Simulation summary

Crystal, Symmetry, System, Theory, Result, experiment
Ti7VC4, R3m, "Zr substituting for Ti (site 2 of 3), 7.14% Zr", r²SCAN+SOC, DOS near EF (about ±0.4 eV) 0.593 states/eV per atom, -
Pt2Se3Te, "P2/m, monoclinic", "Bi-for-Te substitution, 1 out of 4", HSE, DOS near EF (about ±0.4 eV) 0.152 states/eV per atom, -
TiAg3Zn12, "P4/mmm, tetragonal", -, HISS, DOS near EF (about ±0.4 eV) 0.237 states/eV per atom, -
Co3AlSi5, "P-1, triclinic", "neutral vacancy on the Al sublattice, calculated in a cell of 36 atoms", r²SCAN, DOS near EF (about ±0.4 eV) 0.483 states/eV per atom, -
MgV2O4, "Imma, orthorhombic", -, optB86b-vdW, DOS near EF (about ±0.4 eV) 0.447 states/eV per atom; DOS spin polarization near EF 86.58 %; largest atomic spin magnetic moment 2.015 Bohr magnetons, "MgV2O4 (tetragonally distorted spinel, I-4m2): ordered moment 0.47 μB (for V, neutron diffraction)"
Zr5AgIn3, "P63/mcm, hexagonal", -, r²SCAN, DOS near EF (about ±0.4 eV) 0.836 states/eV per atom, -
Nb3In, Pm-3n, "Re substituting for In, 1 in 8", HSE12, DOS near EF (about ±0.4 eV) 0.805 states/eV per atom, -
Ta2NbWS8, Pmm2, "neutral Ta vacancy (site 2 of 2), 24-atom cell", HSE06+D3(BJ), DOS near EF (about ±0.4 eV) 0.378 states/eV per atom, -